We ran PET-OMat-S (machine-learned potential) on Mn3Si (space group Pm-3n) and found that its formation energy is -0.33 eV per atom. As measured, Mn3Si (Fm-3m) has a formation enthalpy of -0.356 eV/atom (298 K).
When YMgAl4 (space group F-43m) is calculated with MS2 (remark: doubtful: it includes the strain energy of another functional's geometry), the formation energy is -0.26 eV per atom.
When AgMnTe2 (space group Cm) is calculated with DFT (PBEsol), the density of states within about 0.4 eV of the Fermi energy is 0.534 states/eV per atom and the largest atomic spin magnetic moment is 3.349 μB.
We ran DFT-LDA on TiTaFeRh (space group F-43m) and found that its average volume per atom is 13.9 A^3/atom.
We ran MACE-MPA-0 (machine-learned potential) on Mg2MnCdSeTe3 (space group Pm) (remark: not the ground state) and found that its formation energy is -0.67 eV per atom.
We ran RPA@PBEsol on VCu3 (space group Pm-3m) (remark: doubtful: it includes the strain energy of another functional's geometry) and found that its formation energy is 0.24 eV per atom.
When EuCa2Sn4 (space group Immm) is calculated with BEEF-vdW, the magnetic moment per atom is 1.02 μ_B/atom.
When C5N4 (space group R3c) (+3% (11-20) biaxial strain) is calculated with rev-vdW-DF2 (remark: doubtful), the electron band mass is 2.35 m_e.
When Pb2ScTaO6 (space group P4/mmm) is calculated with SevenNet-0+D3(BJ) (machine-learned potential) (remark: without LO-TO splitting), the ω_max(Γ) is 756 cm⁻¹. In the lab, Pb2ScTaO6 (Fm-3m) shows a highest zone-centre phonon of 823 cm⁻¹ (single crystal, Raman scattering).
When HfNb3In2 (space group P1) (-2% (001) biaxial strain) is calculated with r2SCAN meta-GGA, the density of states within about 0.4 eV of the Fermi energy is 0.702 states/eV per atom, the E_strained − E_unstrained is 11.09 meV atom⁻¹ and the average of the two in-plane principal stresses (tension taken as positive) is -4.707 GPa.
When ScInO3 (space group P2/m) is calculated with DFT (PBEsol), the formation energy is -2.30 eV per atom.
We ran DFT-LDA on Cs2CaPb2Te4 (space group C2/m) and found that its electron band mass is 0.27 m_e.